Crystal; Space group; System; measured; Method; Remark; Result
Ge2SnS2Te; No. 164; -; -; PET-OMAD-S (machine-learned potential); -; energy of formation -0.3 eV/atom
Mg5SSe4; No. 71; -; -; PBEsol; -; volume 20 Å³/atom
trirutile magnesium ditantalate; -; -1.5% uniaxial strain parallel to [110]; unstrained MgTa2O6 (P42/mnm): volume 11.38 Å³/atom (diffraction); PET-OMat-S (machine-learned potential); -; volume 12 Å³/atom
SnPt5P; No. 123; -; -; r²SCAN+rVV10; -; energy of formation -0.4 eV/atom
Ni2Ca2O5; No. 123; +3.6% isotropic strain within the (110) plane; -; AM05; -; density of states within about 0.2 eV of the Fermi level 0.655 states/eV per atom
Au5Ir3; No. 123; -; -; HSE06; -; density of states within about 0.2 eV of the Fermi level 0.589 states/eV per atom
Al3Cu8CoTi4; No. 123; -; -; PET-OMat-S (machine-learned potential); -; "shear modulus (Hill average) 37.63 GPa; Young's modulus (Hill average) 102.7 GPa; elastic constant C11 133.6 GPa; elastic constant C12 120.8 GPa; elastic constant C13 122.5 GPa; elastic constant C33 145.6 GPa"
Ag2C2N2TeSe; No. 156; -; -; MACE-MPA-0 (machine-learned potential); -; lowest optical phonon at the zone centre (negative if imaginary) 11.54 cm⁻¹
VNiO4; No. 74; (001) in-plane biaxial strain of +2.4%, no out-of-plane cell relaxation; -; GAM; -; net moment 0.3 μB/atom
URuGa5; P4/mmm; -; -; HSEsol; not the ground state; net moment 0.3 μB/atom
Ti4MoGa; P4/mcc; -; -; LDA; -; density of states within about 0.4 eV of the Fermi level 1.280 states/eV per atom
CuZnGaSe3; Cm; Cm order with 57% unlike pairs; -; B3LYP; doubtful: it includes the strain energy of another functional's geometry; energy relative to the Cm order with 71% unlike pairs 30.73 meV/atom